Computed values

Crystal; Symmetry; Method; Remark; E_f [eV atom⁻¹]; measured
MgYNO; Pmc21; DFT (LDA); doubtful: it includes the strain energy of another functional's geometry; -2.4; -
Al₂Pt₂LaCd; P-3m1, #164; DFT (LDA); -; -0.9; -
In2Al2Sb3As; R3m; hybrid DFT (HSE06); doubtful: it includes the strain energy of another functional's geometry; -0.3; -
ilmenite-type TiNiO₃; -; hybrid DFT (HSE06); not the ground state; -2.5; formation enthalpy -1202 kJ/mol (298 K, Kubaschewski's thermochemical tables)
TaHfMoS6; P3m1; DFT (PBEsol); doubtful: it includes the strain energy of another functional's geometry; -1.2; -
SnTaSe₂; P-6m2, #187; rev-vdW-DF2; -; -0.6; -
TiS; P-6m2, #187; vdW-DF2; -; -1.4; TiS (P63/mmc): formation enthalpy -269.8 kJ/mol (thermochemical tables of Kubaschewski et al.)
ZrTiPb₂O₆; P4mm, #99; MACE-MPA-0 (machine-learned potential); -; -2.5; -
Al4GeO8; C2/m; SevenNet-l3i5 (machine-learned potential); -; -2.7; -
K2PdO2; Cmc21; BLYP; doubtful: it includes the strain energy of another functional's geometry; -1.1; -
Hg₃BeTe₂S₂; Cmm2, #35; DFT (PBEsol); -; -0.2; -
NiRhP; F-43m, #216; WC; -; -0.6; -
MoNb₃C₂N₂; Pmm2, #25; hybrid DFT (HSE06); doubtful: it includes the strain energy of another functional's geometry; -0.7; -
SiSe₂; I-42d, #122; PET-OMAD-S (machine-learned potential); -; -0.4; SiSe2 (Ibam): formation enthalpy -180 kJ/mol, or -0.61 eV/atom (298 K, thermochemical tables)
ZnAuPdCa; R3m, #160; PET-MAD-S 1.6 (machine-learned potential); -; -0.6; -
CdLiNaO₂; C2/m, #12; MACE-MPA-0 (machine-learned potential); -; -1.5; -
Zr₃CN₂; P-62m, #189; hybrid DFT (HSE06); doubtful: it includes the strain energy of another functional's geometry; -1.0; -
NiPtGe₂; Pmc2₁, #26; hybrid DFT (HSE06); -; -0.5; -
ScLuN₂; P3m1, #156; r2SCAN+SOC; -; -2.1; -
LaYSc2Au4Al4; C2/m; vdW-DF2; -; -0.8; -
InAl3B2As6; P3m1; r2SCAN+D4; -; -0.2; -
In3AlSbAs3; Amm2; r2SCAN+rVV10; -; -0.3; -
full-Heusler AuBa₂Sb; -; vdW-DF2; -; -1.2; -
LaAg₄Ba; F-43m, #216; LAK; -; -0.1; -